Simulation summary

formula & space group & case & method & volume [Å³/atom] & experiment \\
\hline
tetragonal Cs$_{2}$MgI$_{2}$Cl$_{2}$ & No. 139 & -2.25% uniaxial strain along [100] & HISS & 36.9 & - \\
tetragonal Al$_{2}$AsBi & No. 122 & - & PET-OMAD-S (machine-learned potential) & 27.0 & - \\
orthorhombic LaAuO$_{3}$ & No. 40 & - & LDA & 14.4 & LaAuO3 (Pbcm): volume = 15.02 Å³/atom (diffraction) \\
tetragonal BaO2 & I4/mmm & - & optPBE-vdW & 17.0 & volume = 16.52 Å³/atom (diffraction) \\
trigonal Ge$_{3}$Si$_{2}$C & No. 156 & +0.5% biaxial strain in the (10-10) plane & r2SCAN & 18.3 & - \\
monoclinic Zn$_{3}$NCl$_{2}$I & No. 6 & - & LDA & 20.2 & - \\
rhombohedral boron monophosphide & No. 166 & - & r2SCAN & 11.7 & BP (F-43m): volume = 11.68 Å³/atom (diffraction) \\
In3GaP4 & P-4m2 & - & LDA & 23.5 & - \\
monoclinic SnSi$_{5}$ & No. 10 & - & LDA & 21.6 & - \\
tetragonal Ba$_{2}$Lu$_{2}$O$_{5}$ & No. 123 & +1.5% biaxial strain in the (001) plane & r2SCAN & 17.5 & - \\
orthorhombic ordered Cs$_{0.5}$Na$_{0.5}$S & No. 44 & - & PBEsol & 35.6 & - \\
elpasolite K$_{2}$NaInF$_{6}$ & - & - & PBEsol & 15.8 & - \\
tetragonal Li$_{2}$TlI$_{3}$ & No. 115 & at 1 GPa & PET-MAD-S 1.6 (machine-learned potential) & 32.6 & - \\
orthorhombic TaVNb$_{2}$W$_{2}$C$_{6}$ & No. 38 & - & PBEsol & 10.4 & - \\
Zn2Al & I4/mmm & - & PBEsol & 15.5 & - \\
orthorhombic IrAl$_{7}$ & No. 65 & - & LDA & 14.8 & - \\